EAM (force field) gives L12 TaCo$_{3}$ ((001)-plane biaxial strain: -0.75%) (remark: without LO-TO splitting) an ω$_{max}$(Γ) of 290 cm⁻¹.
MACE-MPA-0 (machine-learned potential) gives Ge$_{3}$Si$_{6}$C (space group Cm) (+3% uniaxial deformation along [001], cell otherwise fixed) (remark: without LO-TO splitting) an ω$_{max}$(Γ) of 447 cm⁻¹.
r2SCAN predicts that magnesium fluorotitanate (space group Fm$\bar{3}$m) (remark: without LO-TO splitting) has an ω$_{max}$(Γ) of 681 cm⁻¹.
MACE-MPA-0 (machine-learned potential) gives LaYMn$_{2}$Co$_{2}$As$_{4}$ (space group C222) (at the lattice parameters of LaYMn$_{2}$Co$_{2}$P$_{4}$) (remark: without LO-TO splitting) an ω$_{max}$(Γ) of 347 cm⁻¹.
PET-OMat-S (machine-learned potential) gives HfZrRh6 (space group P4/mmm) (remark: without LO-TO splitting) an ω$_{max}$(Γ) of 207 cm⁻¹.
Measurements on unstrained Ga2O3 (monoclinic beta, C2/m) find a highest zone-centre phonon of 766.7 cm⁻¹ (single crystal, 300 K, Raman scattering). PBEsol predicts that Rh2O3(II)-type gallia (under uniaxial strain of -2% in the [001] direction) (remark: without LO-TO splitting) has an ω$_{max}$(Γ) of 733 cm⁻¹.
r²SCAN+D3(BJ) predicts that ordered InSbSe$_{0.5}$S$_{0.5}$Te$_{2}$ (space group P2/m) (remark: without LO-TO splitting) has an ω$_{max}$(Γ) of 192 cm⁻¹.
HSE06 predicts that ordered Mg$_{0.25}$Cd$_{0.25}$Hg$_{0.5}$Se (space group I$\bar{4}$2m) (under uniaxial strain of +1.6% in the [100] direction) (remark: without LO-TO splitting) has an ω$_{max}$(Γ) of 271 cm⁻¹.
PBEsol gives Zr$_{2}$NbMo$_{5}$ (space group C2/m) (remark: without LO-TO splitting) an ω$_{max}$(Γ) of 275 cm⁻¹.
N12 predicts that KNa4CuO2Se (space group P4/mmm) (+3% uniaxial strain along [001]) (remark: without LO-TO splitting) has an ω$_{max}$(Γ) of 620 cm⁻¹.
r2SCAN predicts that NbPt$_{2}$ (space group Immm) (under uniaxial strain of +1% in the [010] direction) (remark: without LO-TO splitting) has an ω$_{max}$(Γ) of 191 cm⁻¹.
PET-MAD-S 1.6 (machine-learned potential) gives Ba$_{2}$Zn$_{2}$SiGa (space group P$\bar{6}$m2) (remark: without LO-TO splitting) an ω$_{max}$(Γ) of 246 cm⁻¹.
PET-OMAD-S (machine-learned potential) predicts that ordered AlAs$_{0.4}$Sb$_{0.6}$ (space group I$\bar{4}$m2) (remark: without LO-TO splitting) has an ω$_{max}$(Γ) of 348 cm⁻¹.
In the lab, SnO2 (P42/mnm) shows a highest zone-centre phonon of 776 cm⁻¹ (rutile, B2g Raman). r2SCAN predicts that cassiterite (tin(IV) oxide) (remark: without LO-TO splitting) has an ω$_{max}$(Γ) of 764 cm⁻¹.
In the lab, BiSbTe3 (alloy, R-3m) shows a highest zone-centre phonon of 155.5 cm⁻¹ (Raman). rVV10 gives BiSbTe3 (space group Pmn21) (remark: without LO-TO splitting) an ω$_{max}$(Γ) of 150 cm⁻¹.
LDA gives InPbTe (space group R$\bar{3}$m) (remark: without LO-TO splitting) an ω$_{max}$(Γ) of 174 cm⁻¹.
PET-OMAD-S (machine-learned potential) predicts that Cs2MgPbSe4 (space group I-42m) (constrained to the Cs2MgPbTe4 lattice) (remark: without LO-TO splitting) has an ω$_{max}$(Γ) of 239 cm⁻¹.
PBEsol gives InGa$_{5}$Sb$_{6}$ (space group R3) ((0001)-plane biaxial strain: -1%) (remark: without LO-TO splitting) an ω$_{max}$(Γ) of 223 cm⁻¹.
GAM predicts that HfRhNiCu (space group Pmmm) ((001)-plane biaxial strain: -1.6%) (remark: without LO-TO splitting) has an ω$_{max}$(Γ) of 245 cm⁻¹.
r2SCAN gives Mg$_{4}$NiRh (space group Cmmm) ((010)-plane biaxial strain: -3%) (remark: without LO-TO splitting) an ω$_{max}$(Γ) of 337 cm⁻¹.
In experiments on unstrained AgNCO (P21/m), the highest zone-centre phonon is 2152 cm⁻¹ (powder, FT-IR absorption). HSE06+D3 predicts that AgNCO (space group P21/m) (-1% biaxial strain in the (001) plane) (remark: without LO-TO splitting) has an ω$_{max}$(Γ) of 2309 cm⁻¹.
PBEsol predicts that RhPb$_{2}$ (space group Fm$\bar{3}$m) (remark: without LO-TO splitting) has an ω$_{max}$(Γ) of 129 cm⁻¹.
PET-MAD-S 1.6 (machine-learned potential) gives SrZnGaGe$_{2}$ (space group I$\bar{4}$m2) (remark: doubtful: it relaxed to a cell whose proportions differ from the given one's by over 8%; without LO-TO splitting) an ω$_{max}$(Γ) of 186 cm⁻¹.
When CdS (F-43m) is measured, the highest zone-centre phonon is 246 cm⁻¹ (film, 4.1 nm, 100 K, in situ resonant Raman). r2SCAN predicts that zinc-blende cadmium(II) sulfide (remark: without LO-TO splitting) has an ω$_{max}$(Γ) of 230 cm⁻¹.
PBEsol predicts that GeSn$_{6}$C (space group P3m1) (remark: without LO-TO splitting) has an ω$_{max}$(Γ) of 509 cm⁻¹.
MACE-MPA-0 (machine-learned potential) predicts that MgRhNiIn (space group F$\bar{4}$3m) (remark: without LO-TO splitting) has an ω$_{max}$(Γ) of 256 cm⁻¹.
PBEsol gives TaIrSi (space group F$\bar{4}$3m) ((001)-plane biaxial strain: -1.5%) (remark: without LO-TO splitting) an ω$_{max}$(Γ) of 303 cm⁻¹.
SG4 predicts that ordered ZnS$_{0.4}$Se$_{0.4}$Te$_{0.2}$ (space group R3m) (remark: without LO-TO splitting) has an ω$_{max}$(Γ) of 328 cm⁻¹.
r²SCAN+D3(BJ)-ATM gives BaGeTeO$_{6}$ (space group P$\bar{6}$c2) (remark: without LO-TO splitting) an ω$_{max}$(Γ) of 738 cm⁻¹.
PBEsol gives LiIrIn$_{2}$ (space group Fm$\bar{3}$m) (remark: without LO-TO splitting) an ω$_{max}$(Γ) of 329 cm⁻¹.
GAM predicts that FeSi-type ruthenium monosilicide ((111)-plane biaxial strain: -1%) (remark: without LO-TO splitting) has an ω$_{max}$(Γ) of 488 cm⁻¹.
PET-OMAD-S (machine-learned potential) gives AuSn2 (space group I4/mcm) (remark: without LO-TO splitting) an ω$_{max}$(Γ) of 136 cm⁻¹.